First-principles data

| crystal | space group | measured | functional | result |
|---|---|---|---|---|
| rocksalt LuN | - | volume = 13.53 Å³/atom (diffraction) | PBE0 | mean atomic volume 13.5 Å³/atom |
| A15 IrV₃ | - | Debye temperature = 460 K (calorimetric, specific heat) | revPBE | longitudinal sound velocity 6.15 km s⁻¹; v_T 3.42 km s⁻¹; θ_Debye 471 K |
| half-Heusler PtSbY | - | volume = 23.05 Å³/atom (diffraction) | B3LYP | mean atomic volume 24.7 Å³/atom |
| chalcopyrite As₂SnZn | - | volume = 25.04 Å³/atom (diffraction) | DFT-PBEsol | mean atomic volume 25.0 Å³/atom |
| Cs2HgSn3Se8 | P212121 | a = 7.92, b = 12.666, c = 18.538 Å (293 K, diffraction, on the paper's own axes) | r²SCAN+rVV10 | lattice parameter a 7.962 Å; lattice parameter b 12.639 Å; lattice constant c 18.569 Å |
| karrooite (MgO₅Ti₂) | Cmcm | bulk modulus = 158 GPa (karrooite, pseudobrookite type, disordered cations, isothermal, K' fixed at 4, high-pressure X-ray diffraction) | r²SCAN, Reuss's bound at 300 K | incompressibility 169 GPa |
| Li₂O₃Si | Cmc2₁ | formation enthalpy = -1648.1 kJ/mol (298 K) | optB86b-vdW | formation enthalpy -2.66 eV per atom |
| pyrite-type NiS₂ | Pa3̄ | - | DFT-r2SCAN | isotropic shear modulus 70.1 GPa; aggregate Young's modulus 168 GPa; ν (polycrystalline) 0.201; elastic stiffness coefficient c11 189 GPa; elastic stiffness coefficient c12 46.1 GPa; elastic stiffness coefficient c13 46.1 GPa |